Crystal, Space group, Case, Theory, Remark, Result, expt.
polar orthorhombic HfO2, Pca2_1, "(001) biaxial strain, ε = +2.4%", PBEsol, doubtful, strain energy 17.24 meV per atom, -
SrFeO2, P4/mmm, -, PBEsol, -, atomic volume 12.9 Å^3/atom, volume = 13.84 Å³/atom (diffraction)
ZrSSe, -, "isolated sheet, +3% in-plane biaxial strain", r2SCAN, -, hole effective mass (harmonic mean over directions) 0.254 m₀; strain energy 19.34 meV per atom; average in-plane stress (tensile positive) 2.430 N/m, -
GaP, P6_3mc, same cell size and shape as InP, PET-OMat-S (machine-learned potential), -, incompressibility 18 GPa, "unstrained GaP (zincblende, F-43m): bulk modulus = 90 GPa (300 K)"
rock-salt SnTe, Fm-3m, -, r2SCAN, doubtful: the gap is so narrow that the bands may be crossed or inverted, calculated smallest valence-to-conduction band gap at the same k-point 0.109 eV, "band gap = 0.18 eV (NaCl type, at L)"
AuInSn2, P-3m1, -, PBE, -, unit-cell edge length a 4.508 Å; c lattice constant 6.217 Å; ρ 8.337 g/cm³; average nearest-neighbour interatomic distance 2.922 Å, -
delafossite AuAlO2, R-3m, at 1.5 GPa, PBEsol, -, calculated E_gap 0.00 eV, -
LaB2, P6/mmm, "(11-20) biaxial strain, ε = +3%", optB88-vdW, -, frequency of the lowest Γ-point optical mode (negative values denote imaginary frequencies) 256.6 cm-1, -